| Crystal | Space group | Case | Functional | Remark | Result | measured |
|---|---|---|---|---|---|---|
| LaCoPdP2 | P4/nmm | (110) surface, 6.2 Å film | r2SCAN meta-GGA | - | work function φ 3.87 eV | - |
| As8 Cd4 Ge3 Sn1 | C2 | - | r2SCAN meta-GGA | - | mixing energy relative to CdSnAs2 and CdGeAs2 in the I-42d structure 5.244 meV atom⁻¹ | - |
| Cu2 Ga1 La1 Sn1 | P4/nmm | neutral Ga on the Sn site (GaSn), 30-atom cell | SOGGA11 | - | mean density of states in a window of roughly ±0.4 eV centred on EF 0.474 states/eV per atom | - |
| CuAu-ordered CuInS2 | - | Mn substitutional on Cu (MnCu), 1 in 8 | DFT (PBEsol) | doubtful: the moment doesn't fit the electron count, so bands are partly filled on this k-mesh | total spin magnetic moment of the cell 4.261 μB; maximum spin magnetic moment on a single atom 3.765 μB | - |
| Cu1 F6 Si1 | P-1 | O substitutional on F (OF) (site 1 of 3), 16.7% O | PBEsol+D3 | doubtful | calculated largest gap near EF 4.363 eV | - |
| Al1 B1 Li2 S4 | I-4 | Ge substitutional on B (GeB), 1 in 8 | r2SCAN+D3(BJ) | - | total spin magnetic moment of the cell 1 μB; maximum spin magnetic moment on a single atom 0.206 μB | - |
| F6 Ru1 Tl1(11-20) surface | R-3m | 11.6 Å film | SCAN+rVV10 | - | maximum spin magnetic moment on a single atom 2.146 μB | - |
| Mo15 Nb1 | Pm-3m | - | r2SCAN+D3(BJ)-ATM | - | mean density of states in a window of roughly ±0.4 eV centred on EF 0.557 states/eV per atom | - |
| Ge11 Si5 | P1 | As substitutional on Ge (AsGe) (site 1 of 11), 1 in 44 | HSE06 hybrid DFT | - | calculated largest gap near EF 0.987 eV; calculated energy gap between occupied and unoccupied states 0.000 eV | - |
| Au | Fm-3m | - | r2SCAN meta-GGA | - | mean density of states in a window of roughly ±0.4 eV centred on EF 0.270 states/eV per atom | - |
| Zr2Ti2VC5 | R-3m | - | vdW-DF3-opt1 | - | mean density of states in a window of roughly ±0.4 eV centred on EF 0.273 states/eV per atom | - |
| Pt1 U1(11-20) surface | R-3m | 4.3 Å film | DFT (PBEsol) | - | spin polarisation near the Fermi level 43.76 % | - |
| Ni1 Pd3(0001) surface | P6_3/mmc | 4.4 Å film | PET-OMat-S (machine-learned potential) | - | surface energy 1.33 J/m^2 | - |
| SnZnS2 | Cm | - | r2SCAN+D3(BJ) | - | harmonic average of the effective mass of holes over crystal directions 0.449 m_0 | - |
| C5 Ge2 Si3 | P1 | Bi substitutional on Ge (BiGe) (next to 1 C), 1 in 8 | r2SCAN+SOC | - | mean density of states in a window of roughly ±0.4 eV centred on EF 0.140 states/eV per atom | - |
| A15 Mo3Ge | - | - | r2SCAN meta-GGA | - | cell length a 4.933 Å | a = 4.933 Å (polycrystal) |
| Ge1 S2 | P4_2/nmc | I substitutional on S (IS), 1 in 16 | MACE-MPA-0+D3(BJ) (machine-learned potential) | - | substitution energy 0.58 eV | - |
| Ir2 Mg1 Ta1(110) surface | P4/mmm | 4.2 Å film | r2SCAN meta-GGA | - | surface energy 2.11 J/m^2 | - |
| Ba1 F8 Sn2 V1(110) surface | P-1 | 10.4 Å film | vdW-DF2 | doubtful: the k-mesh, or the interpolation on it, may be too coarse | magnetic moment 0.21 Bohr magnetons per atom | - |
| HfNiSi | R-3m | (10-11) surface, 3.5 Å film | r2SCAN meta-GGA | - | work function φ 3.68 eV | - |
| Al1 Ge2 Pt7(100) surface | I4/mmm | 7.9 Å film | r2SCAN meta-GGA | - | surface energy 1.59 J/m^2 | - |
| Co3 Si1 | P6_3/mmc | Re substitutional on Co (ReCo), 1 in 18 | DFT-LDA | doubtful: it includes the strain energy of another functional's geometry | substitution energy 0.85 eV | - |
| Cu1 Pd1 V2 | P4/mmm | neutral Pd on the vanadium site (Pd_V), 32-atom cell | r2SCAN+rVV10 | - | mean density of states in a window of roughly ±0.4 eV centred on EF 0.924 states/eV per atom | - |
| Cd2 S1 Se1 | Pmmn | neutral Se on the S site (SeS), 32-atom cell, from the pure elements | r2SCAN meta-GGA | - | formation enthalpy 0.19 eV | - |
| Mg1 O5 V2 | Cmcm | - | HSE06 hybrid DFT | - | volume per atom 12.6 Å³/atom | - |
| C1 Ga1 Zr2 | R3m | In substitutional on Ga (InGa), 1 in 7 | DFT (PBEsol) | - | substitution energy 0.18 eV | - |
| Ca1 Ga1 I3(110) surface | C2/m | 6.5 Å film | HSE06 hybrid DFT | - | calculated VBM–CBM gap 3.90 eV | - |
| L12 MnPt3 | Pm-3m | Bi substitutional on Mn (BiMn), 1 in 8 | HSE06 hybrid DFT | - | spin polarisation near the Fermi level 9.68 %; total spin magnetic moment of the cell 37.45 μB; maximum spin magnetic moment on a single atom 4.366 μB | - |
| Ag2ZnAsS4 | I-4 | - | BEEF-vdW | doubtful: it includes the strain energy of another functional's geometry | formation energy per atom -0.23 eV per atom | - |
| Al2 Ga1 N3(100) surface | I-4m2 | 9.4 Å film | DFT (PBEsol) | - | calculated minimum direct band gap 2.448 eV | Al2 Ga1 N3 (alloy, P63mc): band gap = 4.87 eV (film, optical transmittance and reflectance) |
| Al3 Ga1 In4 P8 | Cm | Ge substitutional on Al (GeAl) (site 2 of 2), 1 in 6 | HSE06 hybrid DFT | - | substitution energy 2.44 eV | - |
| C2 N2 Nb1 Zr3(11-20) surface | P-6m2 | 6.3 Å film | r2SCAN meta-GGA | - | mean density of states in a window of roughly ±0.2 eV centred on EF 0.554 states/eV per atom | - |